Simulation summary

## tetragonal Cd4AsSe2I [No. 121]
HSE06 results
E_form: -0.59 eV/atom

## demicheleite-(Cl) (BiSCl) [Pnma]
N12-SX results
calculated width of the largest electronic gap close to E_F: 2.712 eV
calculated electronic gap between occupied and empty levels: 2.712 eV
experiment: band gap 1.89 eV (experimental value quoted from Springer Materials)

## Sr4IrAu [P4/mmm], (101) surface, 4.2 Å film
HSE06 results
remark: doubtful: it includes the strain energy of another functional's geometry
surface energy σ: 0.39 J/m2

## monoclinic Sn8FeIr9 [No. 12], close pair
r2SCAN results
density of states N(E) averaged over approximately E_F ± 0.4 eV: 0.436 states/eV per atom
spin polarization near E_F: -8.66 %
cell spin magnetic moment: 7.984 μ_B
maximum local spin moment: 3.473 μ_B
binding energy E_b of the defect pair (negative for attraction): -0.095 eV

## tetragonal La2NTe [No. 129]
WC results
E_form: -1.64 eV/atom

## tetragonal AlCuFe [No. 129]
PET-OMat-S (machine-learned potential) results
shear modulus (VRH average): 62.04 GPa
Young's modulus E in the Hill approximation: 160.0 GPa
elastic stiffness constant C11: 153.4 GPa
elastic stiffness constant C12: 108.8 GPa
elastic stiffness constant C13: 108.3 GPa
elastic stiffness constant C33: 187.8 GPa

## rhombohedral RuFeK2O6 [No. 160]
PBEsol results
calculated energy band gap: 0.00 eV

## monoclinic Sn2Au3Sr (100) [No. 12], 8.3 Å film
r2SCAN results
surface energy σ: 0.54 J/m2

## rhombohedral BiV5Zr6C2 [No. 160], far pair
r2SCAN results
density of states N(E) averaged over approximately E_F ± 0.4 eV: 1.114 states/eV per atom
binding energy E_b of the defect pair (negative for attraction): 0.504 eV

## CrAu8Ag2 [P-1], (001) surface, 22.7 Å film
optPBE-vdW results
remark: not the ground state
work function φ: 5.05 eV

## orthorhombic HgNa2Br4 [No. 65], neutral vacancy on the Br sublattice (5-fold site), 28-atom cell, from the pure elements
TM results
remark: doubtful: it includes the strain energy of another functional's geometry
ΔE_f: 2.86 eV

## rhombohedral Bi6PbPtI12 [No. 148], substitutional Cl on the I site (2-fold site), 1 in 24
GW (G₀W₀@r2SCAN) results
calculated width of the largest electronic gap close to E_F: 1.950 eV
calculated electronic gap between occupied and empty levels: 1.950 eV

## rhombohedral KO3I
HSE06@PBE results
calculated lowest direct bandgap: 3.494 eV
experiment: KO3I (P1): optical gap 4.02 eV (single crystal, 298 K, optical absorption edge)

## tetragonal SnGaIr2Ba (100) [No. 129], 6.6 Å film
r2SCAN results
work function φ: 3.56 eV

## trigonal Nb2C [No. 164], substitutional Sb on the Nb site, 1 in 18
PBEsol results
density of states N(E) averaged over approximately E_F ± 0.4 eV: 0.426 states/eV per atom

## Hf3ZrO8 [Pm], neutral Zr-on-Hf antisite (site 3 of 3), 48-atom cell, from the pure elements
PBEsol results
ΔE_f: 0.06 eV

## orthorhombic Cu4Ni8Nb3Ta [No. 42]
PBEsol results
E_form: -0.21 eV/atom

## rhombohedral KBr3 [No. 166], substitutional Se on the Br site (2-fold site), 1 in 24
LDA results
substitutional energy: 1.66 eV

## monoclinic YLaO4 (010) [No. 8], 5.9 Å film
HSE06 results
surface energy σ: 1.11 J/m2

## rhombohedral Ge2MnSe4 [No. 166], substitutional Al on the Mn site, 1 in 4
r2SCAN results
density of states N(E) averaged over approximately E_F ± 0.4 eV: 0.305 states/eV per atom
spin polarization near E_F: 34.34 %
cell spin magnetic moment: 10.36 μ_B
maximum local spin moment: 3.863 μ_B

## trigonal Sn2Ti6O (0001) [No. 164], 14.2 Å film
SevenNet-l3i5 (machine-learned potential) results
surface energy σ: 1.20 J/m2

## orthorhombic Al2GaAs3 [No. 36]
HSE06 results
cell volume per atom: 22.9 Å³/atom

## MgCu2SiS4 [Pmn21], Mo substituting for Si, 1 in 4
r2SCAN results
cell spin magnetic moment: 2 μ_B

## L12 AuCu3 [Pm-3m], (311) surface, 4.5 Å film
HSE06 results
calculated energy band gap: 0.00 eV
experiment: bulk AuCu3 (Pm-3m): band gap 0 eV (a metal, no gap)

## cubic AlNiMoTa (110) [No. 216], 8.7 Å film
LDA results
work function φ: 4.42 eV

## B1 AmP (001), 16.8 Å film
PBEsol+SOC results
magnetization M: 2.81 μ_B/atom

## hexagonal Ti3N [No. 182], neutral Ar in an interstitial position, 24-atom cell
r2SCAN results
largest host-atom relaxation distance: 0.172 Å

## chalcopyrite SnCdP2, substitutional Mo on the Cd site, 1 in 8
HSE06 results
remark: doubtful: it includes the strain energy of another functional's geometry
substitutional energy: 1.75 eV

## tetragonal CoSc2Mg (110) [No. 123], 6.6 Å film
PBEsol results
surface energy σ: 1.26 J/m2

## tetragonal AlGaPt2Sr [No. 119]
LDA results
density of states N(E) averaged over approximately E_F ± 0.4 eV: 0.460 states/eV per atom

## monoclinic IrN2 [No. 14], substitutional Si on the Ir site, 1 in 12
r2SCAN results
lattice constant a: 4.826 Å
cell parameter along the b axis: 4.868 Å
c-axis lattice parameter: 4.852 Å
average distance from the dopant site to its 6 nearest neighbors: 1.954 Å
relative change in volume per atom: -1.122 %

## hexagonal W4TaN5 [No. 187], neutral vacancy on the N sublattice (site 3 of 3), 40-atom cell
r2SCAN+SOC results
density of states N(E) averaged over approximately E_F ± 0.4 eV: 0.395 states/eV per atom